{"compound": "Ag2CdGeS3Se", "space_group": "Cm", "method": "SevenNet-0 (machine-learned potential)", "formation enthalpy [eV atom⁻¹]": -0.33}
{"compound": "Ga2Ag6Ca3Sr", "space_group": "R3m", "method": "PET-OMat-S (machine-learned potential)", "elastic modulus C44 [GPa]": 15.54, "Hill-averaged Poisson ratio": 0.317, "longitudinal sound speed in the polycrystalline material [km s⁻¹]": 3.558, "aggregate shear-wave velocity VS [km s⁻¹]": 1.843, "Debye temperature from elastic constants [K]": 217.0}
{"compound": "Rb4HClBr2", "space_group": "P2/m", "method": "DFT (PBEsol)", "remark": "doubtful", "direction-averaged hole mass mh (harmonic mean) [m_0]": 4.029}
{"compound": "GaBaAs", "space_group": "P3m1", "system": "cell parameters taken from BaGaSb", "method": "DFT (PBEsol)", "remark": "doubtful", "static εr": 36.4}
{"compound": "AgNiBa2As2", "space_group": "P-6m2", "method": "r²SCAN+rVV10", "formation enthalpy [eV atom⁻¹]": -0.83}
{"compound": "CoRhYP2", "space_group": "I-4m2", "system": "cell parameters taken from CaRhCoP2", "method": "r2SCAN meta-GGA", "magnetic moment [μB/atom]": 0.29}
{"compound": "Cd3ZnMg2Se3Te3", "space_group": "Cm", "method": "r2SCAN meta-GGA", "remark": "without LO-TO splitting", "maximum zone-center phonon frequency (no LO-TO splitting) [cm^-1]": 242}
{"compound": "LaRuIn5", "space_group": "P4/mmm", "method": "PET-MAD-S 1.6 (machine-learned potential)", "volume per atom [A^3/atom]": 23.9}
{"compound": "Al3Pt2Ru2Ti", "space_group": "P4mm", "method": "r²SCAN-L", "density of electronic states g(E) within roughly 0.2 eV on either side of the Fermi level [states/eV per atom]": 0.307}
{"compound": "PdCo2FeN", "space_group": "P4/mmm", "method": "PBEsol+DMFT", "calculated Eg [eV]": 0.00}
{"compound": "Ag3CuAl2", "space_group": "P3m1", "method": "HSE06 hybrid DFT", "density of electronic states g(E) within roughly 0.2 eV on either side of the Fermi level [states/eV per atom]": 0.224}
{"compound": "V2SSe2Te", "space_group": "P3m1", "method": "HSE06 hybrid DFT", "calculated Eg [eV]": 0.00}
{"compound": "AlTe", "space_group": "Fm-3m", "system": "+0.75% uniaxial strain along [001]", "method": "DFT-LDA", "density of electronic states g(E) within roughly 0.2 eV on either side of the Fermi level [states/eV per atom]": 0.432, "Fermi velocity averaged over the Fermi surface [10⁵ m/s]": 10.02, "strain energy [meV per atom]": 0.404, "uniaxial tensile stress (negative in compression) [GPa]": 0.792}
{"compound": "Al3PtCa", "space_group": "I4mm", "method": "sX-LDA", "calculated Eg [eV]": 0.00}
{"compound": "SiSn", "space_group": "Imm2", "system": "at 2 GPa", "method": "AM05", "volume per atom [A^3/atom]": 27.7}
{"compound": "MnPdSrSiGe", "space_group": "C2", "method": "HISS", "density of electronic states g(E) within roughly 0.4 eV on either side of the Fermi level [states/eV per atom]": 0.311, "spin polarisation in the vicinity of the Fermi level [%]": 15.51, "largest local magnetic moment (spin contribution) [μ_B]": 4.405}
{"compound": "Pd2V", "space_group": "Immm", "system": "-0.8% uniaxial deformation along [001]", "method": "r2SCAN meta-GGA", "density of electronic states g(E) within roughly 0.2 eV on either side of the Fermi level [states/eV per atom]": 0.810, "Fermi velocity averaged over the Fermi surface [10⁵ m/s]": 4.151, "strain energy [meV per atom]": 0.524, "uniaxial tensile stress (negative in compression) [GPa]": -1.508}
{"compound": "Ni2SiO4", "space_group": "Fd-3m", "system": "+1.6% (110) biaxial strain, out-of-plane dimension fixed", "method": "DFT (PBEsol)", "largest local magnetic moment (spin contribution) [μ_B]": 1.583, "strain energy [meV per atom]": 7.111, "average in-plane stress (σxx + σyy)/2 (tensile > 0) [GPa]": 7.456, "measured": "unstrained Ni2SiO4 (Pnma): ordered moment = 2.08 μB (for Ni, 2 K, neutron powder diffraction)"}
{"compound": "SnCsH2Br", "space_group": "Cm", "method": "SOGGA", "static εr": 15.8}
{"compound": "BiFrBr6", "space_group": "R-3", "method": "mBEEF", "volume per atom [A^3/atom]": 39.9}
{"compound": "Zn4HgSe2Te3", "space_group": "R3m", "system": "-1.2% uniaxial deformation along [11-20]", "method": "r2SCAN meta-GGA", "remark": "without LO-TO splitting", "maximum zone-center phonon frequency (no LO-TO splitting) [cm^-1]": 219}
{"compound": "CsAgPbF6", "space_group": "P312", "method": "SevenNet-l3i5 (machine-learned potential)", "volume per atom [A^3/atom]": 23.8}
{"compound": "MgCa4Ba", "space_group": "P4/mmm", "method": "HSE03", "density of electronic states g(E) within roughly 0.4 eV on either side of the Fermi level [states/eV per atom]": 0.961}
{"compound": "Zr3Li", "space_group": "P6_3/mmc", "method": "SG4", "remark": "doubtful: the average over energy may be far from the value at the Fermi level itself, and can even change the other way", "density of electronic states g(E) within roughly 0.2 eV on either side of the Fermi level [states/eV per atom]": 1.282}